DFT results

Compound & Symmetry & System & Functional & Volume [Å³ per atom] & experiment \\
\hline
α-Si3N4 & - & +1.2% [0001] uniaxial strain & PBE & 10.7 & unstrained Si3N4 (P31c): volume 10.49 Å³/atom (diffraction) \\
Ga5CoY & P4/mmm, no. 123 & (001) in-plane biaxial strain of +4.5% & PBE & 18.6 & - \\